{"formula": "D022-Al3Mg", "xc": "r2SCAN", "shear modulus [GPa]": 40, "Young's modulus [GPa]": 103}
{"formula": "cubic titanium disulfide", "xc": "r2SCAN", "mean voltage with Li down to 0.05 V [V]": 1.14, "capacity for Li down to 0.05 V [mAh/g]": 957, "change of volume with Li down to 0.05 V [%]": 84}
{"formula": "SnZnAg2Se2S2 (110)", "sg": "C2", "xc": "r²SCAN+rVV10", "surface energy [J/m²]": 0.49}
{"formula": "WBi6O12", "sg": "R-3", "xc": "r2SCAN", "formation energy [eV per atom]": -1.54}
{"formula": "B1 scandium antimonide", "observed": "volume 25.14 Å³/atom (diffraction)", "xc": "PBEsol", "volume [Å³ per atom]": 24.4}
{"formula": "scheelite-type potassium perruthenate", "observed": "volume 17.03 Å³/atom (diffraction)", "xc": "HSE06", "volume [Å³ per atom]": 17.7}
{"formula": "half-Heusler TiPtGe", "sg": "F-43m", "xc": "r²SCAN+rVV10", "volume [Å³ per atom]": 17.4}
{"formula": "Al4FeNd", "sg": "Pmma", "case": "no spin", "xc": "r2SCAN", "formation energy [eV per atom]": -0.38}
{"formula": "Pb8Te", "sg": "R-3m", "xc": "r2SCAN", "formation energy [eV per atom]": 0.02}
{"formula": "SrBaSiS4 (010)", "sg": "P21/m", "xc": "r²SCAN+rVV10", "surface energy [J/m²]": 0.51}
{"formula": "CeFe2H6", "sg": "Cmmm", "case": "(021) surface", "xc": "r2SCAN", "surface energy [J/m²]": 0.76}
{"formula": "Bi2O5S", "sg": "P1", "xc": "r²SCAN+rVV10", "density [g/cm³]": 7.82, "energy above competing phases [meV/atom]": 106, "cohesive energy [eV/atom]": 4.18}
{"formula": "AlGa2Fe6", "sg": "C2/m", "xc": "r2SCAN", "net magnetic moment [μB per atom]": 1.68}
{"formula": "MgGe(BO3)2", "sg": "R-3", "xc": "HSE06", "calculated least direct gap [eV]": 6.75, "calculated band gap with spin-orbit coupling [eV]": 6.59}
{"formula": "lithium iodate (110)", "sg": "Pna21", "xc": "r2SCAN", "surface energy [J/m²]": 0.41}
{"formula": "CoMo3B3", "sg": "Cmcm", "xc": "r2SCAN", "shear modulus [GPa]": 208, "Young's modulus [GPa]": 516}